Computed values

GaAlAsP (Cm) (under uniaxial strain of +1.5% in the [100] direction) was studied in DFT-LDA (remark: doubtful: the result may owe much to the strain of another method's geometry), where its CBM effective mass equals 0.12 mₑ.
CdFe2O4 (I41/amd) (-2% biaxial strain in the (001) plane) was studied in GGA-PBEsol, where its total magnetic moment per atom equals 0.0 μB per atom.
Within DFT-LDA, Li2MnO3 (C2/m) (remark: not the ground state; doubtful: it relaxed to a cell whose proportions differ from the given one's by over 8%) is found to have a volume per atom of 10 Å³/atom. In experiments on Li2MnO3 (C2/c), the volume is 8.30 Å³/atom (diffraction).
B2 HfCo (Pm-3m) was studied in GGA-PBEsol, where its DOS near E_F (about ±0.2 eV) equals 0.987 states/eV per atom and its maximum spin magnetic moment on a single atom equals 0.725 μB.
Within r²SCAN, IrRhPt6 (P-6m2) (-2.4% isotropic strain within the (0001) plane) is found to have an ε_zz (z normal to the (0001) plane) of 2.342 %.
Within PET-OMat-S (machine-learned potential), PdIr (R-3m) (-1.2% isotropic strain within the (0001) plane) is found to have a volume per atom of 15 Å³/atom.
Within PET-OMAD-S (machine-learned potential), reidite (ZrSiO4) (I41/a) (+2% biaxial strain in the (100) plane) is found to have a volume per atom of 10 Å³/atom. When unstrained ZrSiO4 (I41/a) is measured, the volume is 9.81 Å³/atom (diffraction).
Within GGA-PBEsol, Sr2CaRu3O9 (P4/mmm) is found to have an E_f of -1.8 eV per atom.